OsNiK2O6 [Fm-3m] by r2SCAN -> density 5.90 g/cm3, E_compound − E_competing phases 42 meV atom⁻¹, atomization energy per atom 4.54 eV/atom
Ba8PdTe5O24 [R3m] by r2SCAN -> atomic volume 15.9 Å3/atom
Cr2IrN [P63/mmc] by r2SCAN -> density 11.46 g/cm3, atomization energy per atom 5.20 eV/atom, DOS at the Fermi level 0.70 per eV per atom
Hg2Au2Cs [I4/mmm] by r²SCAN+rVV10 -> density 11.07 g/cm3, atomization energy per atom 2.19 eV/atom, DOS at the Fermi level 0.288 per eV per atom
Na4SiSe4 [P-421c] by r²SCAN+rVV10 -> atomic volume 24.8 Å3/atom [observed: Na4SiSe4 (Pnma): volume 25.83 Å³/atom (294 K, diffraction)]
InAg2LiF6 [Fm-3m] by r2SCAN -> calculated lowest direct bandgap 2.89 eV
Al5Rb2Cs2F19 [P4/mmm] by r2SCAN -> net spin moment 0.00 μ_B/atom
Al2H3P3O12 [P1] by DD-r²SCANH -> bandgap difference (lowest direct − fundamental, DD-r2SCANH) 0.07 eV
PtSe2Br6 [P-1] by HSE06 -> calculated lowest direct bandgap 2.28 eV
Ba2Gd3H13 [P1] by PBE -> density 5.64 g/cm3, E_compound − E_competing phases 32 meV atom⁻¹, atomization energy per atom 2.99 eV/atom
MgTeO4 [P2/c] by AFQMC on cohesion (with the RPA's size correction) -> cohesive energy from auxiliary-field quantum Monte Carlo 4.28 eV/atom, proportion of the cohesion energy arising from correlation effects 51 %
Ga2NiCo [Fm-3m] by r2SCAN -> calculated bandgap 0.00 eV